DFT results

Al3 As4 B1 in #38, Imm2 order
functional: PET-OMat-S (machine-learned potential)
cell volume per atom: 21.1 Å³ per atom

Ba1 Ge1 O9 Si3 in #188
functional: DFT (PBE)
cell volume per atom: 13.3 Å³ per atom

As3 In6 P1 Sb2 in #156, +2.4% biaxial strain in the (0001) plane
functional: DFT (PBE)
cell volume per atom: 25.6 Å³ per atom

Cr1 Nb1 S4 in #65, spins ferromagnetic
functional: DFT (PBEsol)
cell volume per atom: 18.3 Å³ per atom

NaCl-type NaBr
functional: r²SCAN+D3(BJ)
cell volume per atom: 25.6 Å³ per atom
measured: volume = 26.64 Å³/atom (diffraction)

orthorhombic perovskite KNbO3
functional: revPBE
cell volume per atom: 13.8 Å³ per atom
measured: volume = 12.94 Å³/atom (diffraction)

In1 N2 Zr2 in #139, at 2 GPa
functional: DFT-LDA
cell volume per atom: 15.5 Å³ per atom

anatase HfO2 in I41/amd
functional: DFT (r2SCAN)
cell volume per atom: 13.8 Å³ per atom
measured: HfO2 (P21/c): volume = 11.53 Å³/atom (diffraction)

Cd3ZnTe4 in Cm, +1.5% biaxial strain in the (001) plane
functional: PET-OMAD-S (machine-learned potential)
cell volume per atom: 33.1 Å³ per atom

Cu2Ga3Al3 in P-4m2
functional: PET-OMat-S (machine-learned potential)
cell volume per atom: 15.5 Å³ per atom

N1 Ta1 in #194
functional: DFT (PBE)
cell volume per atom: 10.9 Å³ per atom
measured: N1 Ta1 (P6/mmm): volume = 11.31 Å³/atom (diffraction)

Al2 Mo1 N4 W1 in #156, -0.75% uniaxial strain along [0001]
functional: DFT (PBEsol)
cell volume per atom: 11.0 Å³ per atom

Nb1 O5 Ta1 in #63
functional: DFT (PBE)
cell volume per atom: 19.2 Å³ per atom

CuAu-type In0.5Ga0.5As
functional: DFT (PBE)
cell volume per atom: 26.6 Å³ per atom

Ga2 Na1 Zn2 in #139
functional: PET-OMat-S (machine-learned potential)
cell volume per atom: 19.5 Å³ per atom

ordered In0.4Ga0.6As in #160
functional: DFT (PBEsol)
cell volume per atom: 24.9 Å³ per atom

In1 S1 in #194, at 1.5 GPa
functional: DFT-LDA
cell volume per atom: 25.1 Å³ per atom
measured: In1 S1 (Pnnm) at ambient pressure: volume = 23.29 Å³/atom (diffraction)

S2 Sn1 Ta1 in #194
functional: DFT (PBEsol)
cell volume per atom: 20.4 Å³ per atom
measured: volume = 20.49 Å³/atom (diffraction)

Li4 Mn3 Nb3 O16 Te2 in #8
functional: DFT (PBE)
remark: not the ground state
cell volume per atom: 12.6 Å³ per atom

S4 Sn1 Zr1 in #164
functional: rev-vdW-DF2
cell volume per atom: 22.6 Å³ per atom

CdMg2Bi2 in P-3m1
functional: TPSS
cell volume per atom: 29.0 Å³ per atom

MoP in P-6m2, at 2.5 GPa
functional: DFT-LDA
cell volume per atom: 13.8 Å³ per atom
measured: MoP (P-6m2) at ambient pressure: volume = 14.35 Å³/atom (diffraction)

Cd2SnGeO6 in R3
functional: DFT (PBE)
cell volume per atom: 12.7 Å³ per atom

delta-TiH2 in #225, +2.4% uniaxial strain along [111]
functional: DFT-LDA
cell volume per atom: 6.8 Å³ per atom
measured: unstrained TiH2 (Fm-3m): volume = 7.25 Å³/atom (diffraction)

K1 O3 Rb1 Sn2 in #166, -1% biaxial strain in the (0001) plane
functional: DFT (PBEsol)
cell volume per atom: 21.6 Å³ per atom

ordered MoS1.5Te0.5 in #156, +1% uniaxial strain along [11-20]
functional: DFT-LDA
cell volume per atom: 18.7 Å³ per atom

Ga3 P2 Sb1 in #119, -4.5% biaxial strain in the (110) plane
functional: PET-MAD-S 1.6+D3(BJ) (machine-learned potential)
cell volume per atom: 21.4 Å³ per atom

ordered Ga0.5Al0.5N in #156, +1% uniaxial strain along [1-100]
functional: DFT (PBEsol)
cell volume per atom: 11.0 Å³ per atom

As1 I1 Mg2 in #156
functional: DFT (PBE)
cell volume per atom: 27.3 Å³ per atom

Ca1 Ga2 Zn2 in #129
functional: DFT (PBEsol)
cell volume per atom: 18.6 Å³ per atom

C5 Hf1 Si4 in #160
functional: DFT (PBEsol)
cell volume per atom: 11.3 Å³ per atom

ScInN2 in R-3m, +1.5% uniaxial strain along [0001]
functional: DFT (PBE)
cell volume per atom: 12.4 Å³ per atom